formula  space group  method  atomic volume [Å³ per atom]  measured
Na₂Be₄(B₂O₅)(BO₃)₂  P1, #1  revPBE+D3  10  -
alpha-germanium(II) selenide  -  PET-OMATPES (a learned potential that was trained on r2SCAN), at its own relaxed structure and not DFT's  25  volume = 22.91 Å³/atom (diffraction)
kesterite-type copper zinc tin sulphide  -  B3LYP  21  volume = 20.02 Å³/atom (293 K, diffraction)
CsCl-type YRh  -  HSE06+D3  19  volume = 19.77 Å³/atom (diffraction)